Within r2SCAN+rVV10, (S8)3(AsI3) (#160) is found to have a formation energy of -0.03 eV/atom.
1T-zirconium ditelluride (#164) was studied in r2SCAN+rVV10, where its shear elastic modulus equals 20.5 GPa and its Young's modulus (Y) equals 49.2 GPa.
Within r2SCAN, Sr4NdMn5O15 (#12) is found to have a formation energy of -2.69 eV/atom.
Within r2SCAN, Na8As2Te (#71) is found to have a shear elastic modulus of 16 GPa and a Young's modulus (Y) of 40 GPa.
Within r2SCAN, anti-La2O3-type magnesium nitride is found to have a shear elastic modulus of 49 GPa and a Young's modulus (Y) of 130 GPa.
Within r2SCAN, SrSc2O (#166) is found to have a volume of 21.5 Å^3/atom.
Within r2SCAN, Ni6SnTe2 (#107) (remark: the magnetic order is undecided) is found to have a largest atomic magnetic moment of 0.14 μB, a μ_0M_s of 0.02 T, a magnitude of the spin polarisation of the Fermi-level density of states of 12 % and an energy gain of the FM state over the most stable alternative spin configuration of 0.0 meV per magnetic atom.
Within r2SCAN, FeCo7 (Fm-3m) (remark: the crystal is unstable) is found to have a negative of the reaction energy (−ΔE_r) with solid S of 1.08 eV per S atom.
Within r2SCAN, half-Heusler MgPtSb (111) (#216) is found to have a specific surface energy of 0.90 J/m^2.
Within r2SCAN+rVV10, the (010) surface of Cu2SnSeS2 (Cmc21) is found to have a specific surface energy of 0.49 J/m^2.
Ni6AlGe (113) (#123) was studied in r2SCAN, where its specific surface energy equals 2.12 J/m^2.
Within r2SCAN+D4, P4O7Se (#2) is found to have a shear elastic modulus of 7 GPa and a Young's modulus (Y) of 18 GPa.
CaPbTe2 (R-3m) was studied in r2SCAN+rVV10, where its bulk modulus B equals 43 GPa.
Within spin-polarised G0W0 from HSE06, Mg6VO8 (#225) is found to have an energy of the lowest unoccupied d state relative to the CBM (G0W0 on HSE06) of 0.00 eV.
Within r2SCAN+rVV10, Ca5Y3S8 (R-3m) is found to have a formation energy of -2.40 eV/atom.
BaNd2NiO5 (#71) was studied in r2SCAN+U, where its volume equals 14.9 Å^3/atom. Experimentally, it has a volume of 14.70 Å³/atom (diffraction).
Rb2LiNbS4 (#70) was studied in G0W0 from HSE06, where its lowest direct HSE06+G0W0 bandgap equals 4.41 eV and its G0W0 offset of the lowest direct gap above the band gap (HSE06 starting point) equals 0.00 eV.
lithium hexafluoroplumbate (Li2PbF6) (#162) was studied in derived from the RPA on formation and cohesion (on r2SCAN's orbitals), where its RPA formation energy per F atom equals -3.79 eV.
Within r2SCAN+rVV10, the (10-2) surface of KHS3 (P21) is found to have a specific surface energy of 0.32 J/m^2.
Fe5Co4 (#139) (double counting: fixed, bands: pbesol, kelvin: 600) was studied in PBEsol+DMFT at 600 K with a fixed double counting, paramagnetic, where its energy gap from paramagnetic DMFT equals 0.0 eV, its DMFT long-time local moment along one axis in the paramagnetic state, maximum over sites equals 2.40 μB and its largest DMFT instantaneous local moment m_inst along the spin quantisation axis equals 2.67 μB.
Sr2Ir3O8 (#166) was studied in r2SCAN, where its volume equals 14.1 Å^3/atom.
Nb5B6 (#65) was studied in r2SCAN, where its density equals 7.40 g cm⁻³, its energy relative to competing phases equals 0 meV per atom, its atomization energy per atom equals 7.14 eV/atom and its D(E_F) equals 0.27 per eV per atom.
Within r2SCAN, RbVBr3 (#194) is found to have a formation energy of -1.61 eV/atom.
CsAsO3 (#57) was studied in HSE06, where its calculated band gap equals 5.42 eV.